DFT results

[HSE06] monoclinic Cu₂HgGeS₂Te₂ (C2): volume = 24.2 Å³ per atom
[MACE-MPA-0 (machine-learned potential)] tetragonal neodymium copper germanide NdCu₂Ge₂ (I4/mmm): lowest optical phonon at the zone centre (negative if imaginary) = 30.98 cm⁻¹
[BLYP] cubic Ca₃GeO₅ (P4̄3m): lowest optical phonon at the zone centre (negative if imaginary) = 120.6 cm⁻¹, mean electronic relative permittivity = 3.501, long-wavelength refractive index (mean over directions) = 1.871, birefringence (extraordinary less ordinary index) = 0.000
[PBEsol] ZnSnCl6 (R-3): bulk modulus = 29 GPa
[PBEsol] Cs3F2I (P-3m1): lowest optical phonon at the zone centre (negative if imaginary) = 36.73 cm⁻¹
[PBEsol] trigonal sodium iridium sulfide NaIrS₂ (P3̄m1): elastic Debye temperature = 316.6 K
[r2SCAN+D3(BJ)-ATM+SOC] cubic Zr₂MoAu intermetallic (Fm3̄m), biaxially strained by +3% in the (001) plane: volume = 19.4 Å³ per atom
[PBEsol] monoclinic SnGe₃S₈ (C2): static permittivity = 9.4
[HSE06+BSE] cubic calcium fluoride CaF₂ (Fm3̄m): binding energy of the lowest direct exciton = 1.268 eV, energy of the lowest bright exciton = 8.395 eV, refractive index at 589 nm with excitons = 1.474 [observed: exciton binding energy = 1 eV (single crystal, from exciton peak to conduction band bottom, spectra accuracy about 0.6 eV, X-ray emission/quantum yield spectra), refractive index = 1.43 (mean index)]
[PBEsol] hexagonal gold rhodium oxide AuRhO₂ (P6₃/mmc): volume = 12.4 Å³ per atom
[PBEsol] KNa2BiO4 (I-42m): hole mass (harmonic mean over directions) = 1.399 m_e, shear modulus (Hill average) = 13.29 GPa, Young's modulus (Hill average) = 35.37 GPa, elastic constant C11 = 88.56 GPa, elastic constant C12 = 25.39 GPa
[WC] ZrV5Au2 (P-4m2): density of states within about 0.4 eV of the Fermi level = 1.317 states/eV per atom
[GAM] hexagonal cesium cadmium phosphide CsCdP (P6₃/mmc): elastic constant C13 = 7.06 GPa, elastic constant C33 = 37.48 GPa, elastic constant C44 = 10.61 GPa, Poisson's ratio (Hill average) = 0.231, longitudinal speed of sound in a polycrystal = 3.237 km/s, transverse speed of sound in a polycrystal = 1.914 km/s
[r2SCAN] rhombohedral magnesium lead sulfide Mg₃Pb₄S₇ (R3̄m): energy of formation = -1.05 eV per atom
[r2SCAN] cubic tin silicide Sn₅Si₃ (P4̄3m): energy of formation = 0.14 eV per atom
[PET-OMat-S (machine-learned potential)] wolframite InTaO₄ (P2/c): volume = 12.5 Å³ per atom [observed: volume = 11.98 Å³/atom (diffraction)]
[r2SCAN] hexagonal lutetium copper oxide LuCuO₂ (P6₃/mmc), (101̄0) plane strained biaxially by -1.5%, remaining dimensions unchanged: energy relative to the unstrained cell = 7.679 meV/atom, mean in-plane stress, positive in tension = -5.865 GPa
[r2SCAN] orthorhombic titanium vanadium carbide TiV₂C₂ (Immm): electron-phonon coupling constant λ = 0.226, electrons' mean free path at 300 K = 9.778 nm
[HSE06] hexagonal YPd₂Al intermetallic (P6₃/mmc), at a pressure of 3 GPa: density of states within about 0.2 eV of the Fermi level = 0.454 states/eV per atom
[r2SCAN] CsNdO2 (R-3m): volume = 20.0 Å³ per atom [observed: CsNdO2 (P63/mmc): volume = 20.03 Å³/atom (diffraction)]
[HSE06] monoclinic zirconium tin oxide ZrSnO₄ (P2₁/c): calculated band gap = 4.40 eV
[r2SCAN+rVV10+SOC] tetragonal Sc₆CuAuIn₄ intermetallic (I4/mmm): energy of formation = -0.58 eV per atom
[PET-MAD-S 1.6 (machine-learned potential)] Ca2Au2AsBi (P3m1): lowest optical phonon at the zone centre (negative if imaginary) = 46.05 cm⁻¹
[r2SCAN] trigonal indium aluminum tungsten oxide InAlWO₆ (P3̄1c), (0001) plane strained biaxially by +3%, remaining dimensions unchanged (remark: without LO-TO splitting): top optical phonon = 783 cm⁻¹
[r2SCAN+D3(BJ)] monoclinic La₂YF₃Br₆ (C2/m): mean distance from La to its 2 nearest neighbours = 2.302 Å
[r2SCAN] Al2BAs3 (I-4m2), -0.75% biaxial strain in the (001) plane: calculated band gap = 1.14 eV
[r2SCAN] tetragonal mercury thallium chloride HgTl₂Cl₂ (I4/mmm): volume = 36.3 Å³ per atom
[optB86b-vdW] orthorhombic BaSrMg₂SiGe (Imm2) (remark: doubtful: it includes the strain energy of another functional's geometry): energy of formation = -0.52 eV per atom
[PBEsol] Na2TeO4 (I-42m) (remark: without LO-TO splitting): top optical phonon = 773 cm⁻¹
[PBEsol] rhombohedral cadmium zinc oxide Cd₂Zn₅O₇ (R3m) (remark: without LO-TO splitting): top optical phonon = 566 cm⁻¹
[PBEsol] delta-AuSn (P6₃/mmc), ε_[0001] = -0.5%, uniaxial: volume = 22.5 Å³ per atom [observed: unstrained AuSn (P63/mmc): volume = 22.35 Å³/atom (diffraction)]
[MACE-MPA-0 (machine-learned potential)] hexagonal Mn₃Sn (P6₃/mmc): volume = 13.9 Å³ per atom [observed: volume = 15.77 Å³/atom (diffraction)]